SOGGA run on tetragonal BrCa2Sb in P4/mmm, tetragonal finished: lowest q = 0 optical phonon frequency ν_opt (minus sign if imaginary) = 55.64 cm-1
DFT-PBEsol run on CaZrCo2 in P4/mmm, on the lattice of CaZrIr2 finished: DOS near E_F (about ±0.2 eV) = 0.713 states/eV per atom, degree of spin polarisation around E_F = -7.88 %, highest spin moment of any atom = 0.467 Bohr magnetons
DFT-PBEsol run on BaBe2P2 in I4/mmm finished: lowest q = 0 optical phonon frequency ν_opt (minus sign if imaginary) = 108.6 cm-1
DFT (r2SCAN) run on HfZr2VN4 in P2/m finished: crystal density = 8.548 g/cc, average nearest-neighbor distance ⟨d_NN⟩ = 2.228 angstrom, length of lattice vector a = 5.473 angstrom, lattice parameter b = 3.214 angstrom, lattice parameter c = 5.487 angstrom, β angle of the conventional unit cell = 109.6 °
vdW-DF2 run on cubic Ag3Pt in Pm-3m, cubic, uniaxial strain ε = -1% along [001] finished: DOS near E_F (about ±0.2 eV) = 0.286 states/eV per atom, Fermi-surface average of v_F = 9.822 10⁵ m/s, E_strained − E_unstrained = 0.339 meV/atom, longitudinal stress in uniaxial tension (+) or compression (−) = -0.464 GPa
DFT-PBEsol run on tetragonal CuTiZr in I4mm, tetragonal finished: cell volume per atom = 16.7 Å^3/atom
EAM (force field) run on tetragonal Al2CoTi2 in I4mm, tetragonal finished: cell volume per atom = 15.9 Å^3/atom
SevenNet-0+D3(BJ) (machine-learned potential) run on monoclinic GeMgO3 in P2_1/m, monoclinic, biaxially strained by +2.4% in the (001) plane finished: cell volume per atom = 12.4 Å^3/atom; vs lab value: unstrained GeMgO3 (C2/c): volume 10.88 Å³/atom (293 K, diffraction)